Calculations on hexagonal close-packed Os with PBEsol yield a volume of 14 Å³ per atom. As measured, it has a volume of 13.99 Å³/atom (diffraction).
With r2SCAN+rVV10, we obtain for cubic ZnO (F-43m) a volume of 12 Å³ per atom. When ZnO (P63mc) is measured, the volume is 11.90 Å³/atom (293 K, diffraction).
With PBEsol, we obtain for trigonal GaBPSb (P3m1) (+3% biaxial strain in the (0001) plane) a volume of 20 Å³ per atom.
Calculations on hcp Cd (P6_3/mmc) with r2SCAN yield a volume of 22 Å³ per atom. Measurements on it find a volume of 21.59 Å³/atom (diffraction).
With PET-OMAD-S (machine-learned potential), we obtain for inverse perovskite La3InN a volume of 26 Å³ per atom. In experiments on it, the volume is 26.96 Å³/atom (diffraction).
Calculations on hexagonal TiRhAl2 (P-6m2) with PET-MAD-S 1.6 (machine-learned potential) yield a volume of 15 Å³ per atom.
Calculations on hexagonal MoP (at 6 GPa) with PBEsol yield a volume of 14 Å³ per atom. Experiment gives MoP (P-6m2) at ambient pressure a volume of 14.35 Å³/atom (diffraction).
With PBEsol, we obtain for cooperite (PtS) (-1.5% biaxial strain in the (001) plane) a volume of 18 Å³ per atom. In experiments on unstrained PtS (P42/mmc), the volume is 18.36 Å³/atom (diffraction).
Calculations on NiAs-type CuSn with PBEsol yield a volume of 18 Å³ per atom. Experimentally, it has a volume of 19.33 Å³/atom (diffraction).
Calculations on Au5Sn (R32) with PBEsol yield a volume of 18 Å³ per atom. Experiment gives it a volume of 17.88 Å³/atom (diffraction).
Calculations on tetragonal MgCdTe2 (P-4m2) with PBEsol yield a volume of 34 Å³ per atom.
With SevenNet-0 (machine-learned potential), we obtain for rhombohedral AgNO3 (R-3c) a volume of 14 Å³ per atom. Experiment gives AgNO3 (Pbca) a volume of 12.97 Å³/atom (diffraction).
With PBEsol, we obtain for antifluorite Li2S (Fm-3m) (+2.4% biaxial strain in the (111) plane) a volume of 16 Å³ per atom. When unstrained Li2S (Fm-3m) is measured, the volume is 15.62 Å³/atom (diffraction).
With PET-OMat-S (machine-learned potential), we obtain for ZrGeSb (P4/nmm) a volume of 21 Å³ per atom.
Calculations on D022 TaAl3 with PBEsol yield a volume of 16 Å³ per atom. Measurements on it find a volume of 15.75 Å³/atom (293 K, diffraction).
With PBE, we obtain for C15 LaRh2 a volume of 19 Å³ per atom. Measurements on it find a volume of 18.49 Å³/atom (diffraction).